Computed values

We ran r²SCAN on InTiCo₂(331) surface (space group Fm3̄m) and found that its WF is 4.10 eV.
We ran r2SCAN+rVV10 on Ru₂Sc₂Hg₃BaO₁₂ (space group Pn3̄) and found that its elastic shear modulus is 71 GPa and its elastic modulus (E) is 189 GPa.
We ran r2SCAN with spin-orbit coupling in second variation on Co₇Fe (space group P6̄m2) and found that its r2SCAN m_orb at the site with the largest local moment is 0.060 Bohr magnetons.
When Hf₂Si₃Bi₂ (space group Cmcm) is calculated with r2SCAN+rVV10, the cell volume per atom is 20.6 Å³/atom.
When Ti₂Li₃KF₁₂ (space group R3̄) is calculated with r²SCAN, the mass density is 1.26 g/cm3 and the crystal binding energy relative to isolated atoms is 4.83 eV/atom.
When ZrPdCoO₆ (space group Pc) is calculated with r2SCAN+U, the enthalpy of formation is -1.71 eV/atom.
When the (100) surface of Fe2MnGe (space group P4/mmm) is calculated with r²SCAN, the E_surf is 1.93 J/m2.
When TiLaAs₂ (space group R3̄m) is calculated with r2SCAN+rVV10, the mass density is 6.23 g/cm3, the energy relative to competing phases is 120 meV atom⁻¹, the crystal binding energy relative to isolated atoms is 5.16 eV/atom and the N(E_F) is 0.49 per eV per atom.
When AgNiFeTiO5 (space group Pmn21) is calculated with r2SCAN+U, the max. atomic moment is 3.69 Bohr magnetons, the magnetization is 0.00 T and the energy gain of the FM state over the most stable alternative spin configuration is -159.6 meV per magnetic atom.
We ran r²SCAN on PdFe₄Mn₃ (space group Fmmm) and found that its cell volume per atom is 13.4 Å³/atom.
We ran r2SCAN+rVV10 on PdNi₂Fe₂As₄ (space group P4/mmm) and found that its enthalpy of formation is -0.06 eV/atom.
When Co6Pd2C (space group P4/mmm) (double counting: fixed, bands: r2scan, kelvin: 600) is calculated with r2SCAN+DMFT at 600 K with a fixed double counting, paramagnetic, the band gap of the paramagnetic state from DMFT is 0.0 eV, the DMFT long-time local moment along one axis in the paramagnetic state, maximum over sites is 1.45 Bohr magnetons and the largest instantaneous local magnetic moment along one axis from DMFT is 1.81 Bohr magnetons.
In the lab, CaSe (Fm-3m) shows a formation enthalpy of -88 kcal/mol (298 K) and a cohesive energy of 776 kJ/mol (heats of formation). When CaSe (space group P6₃/mmc) is calculated with the RPA on formation and cohesion (on r2SCAN's orbitals), the random-phase-approximation (RPA) formation energy is -2.22 eV/atom and the RPA atomization energy per atom is 4.19 eV/atom.
In experiments on MnNaO2 (C2/m), the volume is 10.70 Å³/atom (diffraction). We ran r2SCAN+U on MnNaO₂ (space group I4₁/amd) and found that its cell volume per atom is 10.6 Å³/atom.
We ran r²SCAN on AgBI₄ (space group I4̄) and found that its bulk modulus K is 11 GPa.
When Fe21Al2B6 (space group Fm-3m) is calculated with r²SCAN, the calculated bandgap is 0.00 eV.
We ran r2SCAN+rVV10 on Fe₇Nb₄Si (space group P3̄m1) and found that its bulk modulus K is 188 GPa.
When B-Ta₂O₅ is calculated with r2SCAN+rVV10, the V_avg (vs. Li, lower cutoff 0.05 V) is 0.81 V, the Li storage capacity down to 0.05 V is 607 mAh/g and the volumetric change when discharged against lithium to a 0.05 V cut-off is 88 %.
When CaMn3O4 (space group Pmn21) is calculated with r²SCAN, the E(trial's own order) − E(lowest order found, collinear or not) is 8.2 meV per magnetic atom, the energy lowering due to spin noncollinearity with the structure frozen is 8.6 meV per magnetic atom, the angle between the nearest non-collinear spins is 122 degrees, the noncollinear stabilization energy relative to the most stable collinear configuration is 8.2 meV per magnetic atom, the E(lowest coplanar or collinear) − E(noncoplanar) is 0.0 meV per magnetic atom and the E_FM − E_min (minimum over collinear and non-collinear orders) is 168 meV per magnetic atom.
We ran r²SCAN on AlBe₂MgP₃ (space group P6₃) and found that its calculated minimum vertical gap between the valence and conduction bands is 1.77 eV.
We ran r²SCAN on the (110) surface of fluorite-type CoSi2 (space group Fm-3m) (no spin) and found that its E_surf is 1.96 J/m2.
As measured, NbO5P (Pnma) has a volume of 14.25 Å³/atom (diffraction). We ran r²SCAN on orthorhombic NbO₅P and found that its cell volume per atom is 14.6 Å³/atom.
When VFeO₃ (space group R3̄) is calculated with r2SCAN+U, the cell volume per atom is 10.1 Å³/atom.
When Bi4Se5 (space group C2/m) is calculated with r2SCAN+rVV10, the enthalpy of formation is -0.37 eV/atom.
We ran r2SCAN+rVV10 on Ge5Se4S (space group Pnma) and found that its enthalpy of formation is -0.24 eV/atom.
When CoRu3 (space group P63/mmc) is calculated with r²SCAN, the bulk modulus K is 288 GPa.
We ran r²SCAN on the (110) surface of Mn5PdPt4 (space group C2/m) and found that its WF is 4.40 eV.
We ran r²SCAN on NaAl(SeO4)2 (space group C2/m) and found that its elastic shear modulus is 35 GPa and its elastic modulus (E) is 85 GPa.
We ran r2SCAN+rVV10 on CrP2N4 (space group P2/c) and found that its mass density is 2.71 g/cm3 and its crystal binding energy relative to isolated atoms is 4.76 eV/atom.
We ran r²SCAN on ZnGaAsPo (space group P63mc) and found that its total magnetic moment per atom is 0.00 μB/atom.
When Zn₃RhAs₃ (space group C2/m) is calculated with r2SCAN+rVV10, the cell volume per atom is 18.3 Å³/atom.
When RuBaO₄ (space group I4₁/amd) is calculated with r²SCAN, the enthalpy of formation is -1.76 eV/atom.